PET-OMat-S (machine-learned potential) predicts that Co2OTe in P3m1, #156 (uniaxial strain ε = +3.6% along [11-20]) (remark: doubtful: it relaxed to a cell whose proportions differ from the given one's by over 8%) has a volume of 17.5 Å³/atom.
DFT-PBEsol predicts that Co3Fe2Ni3 in P4mm, #99 (-1.5% equibiaxial strain in (001)) has a volume of 10.5 Å³/atom.
DFT-PBEsol predicts that ZrGa2-type Al2Ti has a volume of 15.6 Å³/atom. In the lab, Al2Ti (Cmmm) shows a volume of 16.09 Å³/atom (diffraction).
MACE-MPA-0+D3(BJ) (machine-learned potential) predicts that AsHg3ISe4 in P63mc, #186 has a volume of 29.3 Å³/atom.
WC gives In3Pt2Zn in R3m, #160 a volume of 20.7 Å³/atom.
revTPSS gives LiIr in P-6m2 a volume of 13.2 Å³/atom. In experiments on it, the volume is 13.36 Å³/atom (diffraction).
DFT-PBE gives Ag5HgSbO6 in P-31c a volume of 15.1 Å³/atom.
RPBE predicts that NiAs-type platinum monobismuthide has a volume of 24.1 Å³/atom. Experiment gives it a volume of 22.13 Å³/atom (diffraction).
DFT-r2SCAN predicts that HfO6Sr2Zr in P4/mmm, #123 (under an applied pressure of 8 GPa) has a volume of 13.5 Å³/atom.
rev-vdW-DF2 predicts that HfS2Te2W in P-6m2, #187 (-1% equibiaxial strain in (0001)) has a volume of 23.2 Å³/atom.
DFT-PBEsol predicts that ScTe in P63/mmc (started as P63/mmc) has a volume of 24.2 Å³/atom. As measured, ScTe (P63/mmc) has a volume of 24.71 Å³/atom (293 K, diffraction).
DFT-PBEsol predicts that FeKSe2 in C2/c, #15 (-1% equibiaxial strain in (001)) has a volume of 25.2 Å³/atom.
DFT-PBE predicts that PbFCl-type lanthanum oxide chloride (-3% equibiaxial strain in (001)) has a volume of 19.5 Å³/atom. In the lab, unstrained LaOCl (P4/nmm) shows a volume of 19.47 Å³/atom (293 K, diffraction).
PET-OMAD-S (machine-learned potential) predicts that Nb2AsP in Imm2 (+1% biaxial strain in the (001) plane) has a volume of 16.5 Å³/atom.
DFT-PBEsol predicts that BaMoP2O8 in P-3m1 has a volume of 14.5 Å³/atom. As measured, BaMoP2O8 (C2/m) has a volume of 14.06 Å³/atom (diffraction).
PET-OMAD-S (machine-learned potential) gives HfN3Zr2 in P-6m2, #187 (-0.5% equibiaxial strain in (0001)) a volume of 11.5 Å³/atom.